With r2SCAN+D3(BJ), we obtain for BaIn2O4 [I4/mmm] (at the lattice parameters of SrIn2O4) a K0 of 167 GPa. With HSEsol, we obtain for SrHgIn3 [I4mm] a density of states N(E) averaged over approximately EF ± 0.2 eV of 0.224 states/eV per atom. Calculations on AlB2N2P [P3m1] with TPSS yield a calculated band gap of 0.8 eV. Calculations on WRu2Zn [Fm-3m] with r2SCAN+SOC yield a calculated band gap of 0.0 eV. Calculations on ZrCu8 [I4/mmm] (on the lattice of ZrPt8) with PBEsol yield a density of states N(E) averaged over approximately EF ± 0.2 eV of 0.705 states/eV per atom. With PBEsol+SOC, we obtain for CoPt3 [I4/mmm] a density of states N(E) averaged over approximately EF ± 0.2 eV of 1.229 states/eV per atom, a maximum local spin moment of 1.855 μ_B and a maximum absolute m_orb over all atomic sites of 0.047 μ_B. In the lab, CoPt3 (L1_2 ordered, Pm-3m) shows an ordered moment of 1.64 μB (for Co, bulk, chemically ordered, polarized neutron scattering). With LDA, we obtain for Ta [Im-3m] (-0.5% biaxial strain in the (111) plane) a mean atomic volume of 17 Å³/atom. Measurements on unstrained Ta (Im-3m) find a volume of 18.01 Å³/atom (diffraction). Calculations on Zr4ZnCdS [P-1] with HSE06 yield a mean atomic volume of 20 Å³/atom. With HSE06, we obtain for Ga5AlB2N8 [P3m1] (at 3 GPa) a calculated band gap of 4.0 eV. With HSE12, we obtain for Fe6InSb [P4/mmm] (+2.4% biaxial strain in the (001) plane) a net magnetization of 2.3 μB/atom. With GLLB-SC, we obtain for Cs4Au2AsP [Amm2] (-0.8% strain applied along the [100] axis) (remark: doubtful) an effective mass of electrons of 0.48 m_e. With DD-r2SCANH, we obtain for Be3N2 [P63/mmc] a calculated minimum direct energy gap of 7.074 eV. As measured, Be3N2 (Ia-3) has a band gap of 3.8 eV (film, ellipsometry). Calculations on Ba2Ca2SbBiS [I4mm] with rSCAN yield a calculated minimum direct energy gap of 0.787 eV. Calculations on inverse perovskite Sr3GeO [Pnma] (biaxially strained by +1.5% in the (001) plane) with PBEsol yield a calculated band gap of 0.3 eV. Calculations on CrMn2Cu [Fm-3m] with PBEsol+DMFT yield a maximum long-time d-shell magnetic moment in the paramagnetic phase of 3.506 μ_B and a highest instantaneous on-site magnetic moment of the d electrons of 3.718 μ_B. Calculations on CuVO3 [Im-3] (biaxially strained by -1% in the (001) plane) with r2SCAN yield a mean atomic volume of 9 Å³/atom. With HSE06, we obtain for Cs2CdZnF6 [Fm-3m] (remark: doubtful) a mh* (harmonic average over directions) of 1.067 m_e. With HSE06, we obtain for Ag4CuAuNb2Te8 [I-4m2] (at 4.5 GPa) a calculated minimum direct energy gap of 1.794 eV. With HSE06, we obtain for La12NiAuIn4 [P-62m] a mean atomic volume of 32 Å³/atom. Calculations on Cu5In2 [Cccm] with HSE06 yield a calculated band gap of 0.0 eV. Calculations on U2NiZnSn2 [P-6m2] with HSE06 yield a calculated band gap of 0.0 eV. With HSE06, we obtain for Hg2Zn3S5 [R3m] (-3% strain applied along the [1-100] axis) a calculated band gap of 1.5 eV. Calculations on Ge3SeTe2 [I4/mmm] with PBEsol yield a mean atomic volume of 24 Å³/atom. Calculations on SiO2 [C2/m] with BKS (force field) yield a mean atomic volume of 8 Å³/atom. In the lab, SiO2 (P3221) shows a volume of 12.56 Å³/atom (diffraction). Calculations on CaO4 [P2/m] with rev-vdW-DF2 yield a density of states N(E) averaged over approximately EF ± 0.2 eV of 0.924 states/eV per atom. Calculations on Sc3GaAl2N6 [Cm] (+0.8% strain applied along the [001] axis) with r2SCAN yield a mh* (harmonic average over directions) of 0.636 m_e, a strain energy Es of 0.565 meV per atom and a uniaxial tensile stress (negative in compression) of 2.068 GPa. With PET-OMAD-S (machine-learned potential), we obtain for Ti4CdSiC2 [P-6m2] a wavenumber of the lowest-lying optical phonon at the Brillouin zone centre (negative if imaginary) of 70.57 cm^-1. Calculations on CeSn [Cmcm] (at the lattice parameters of CeGa) with optB88-vdW+SOC yield a net magnetization of 0.3 μB/atom. Calculations on FeRhPt4 [Amm2] (at the lattice parameters of FeRhNi4) with r2SCAN yield a net magnetization of 0.7 μB/atom. Calculations on YTiPt6 [P4/mmm] (+3.38% shear strain between [110] and [001]) with HSE06 yield a density of states N(E) averaged over approximately EF ± 0.2 eV of 0.336 states/eV per atom, a strain energy Es of 6.541 meV per atom and a shear component of the stress tensor of 3.894 GPa. With LDA+U+SOC, we obtain for TiAlO3 [R3m] a net magnetization of 0.2 μB/atom. With r2SCAN, we obtain for Pt10CdIn [Cmmm] a mean atomic volume of 16 Å³/atom.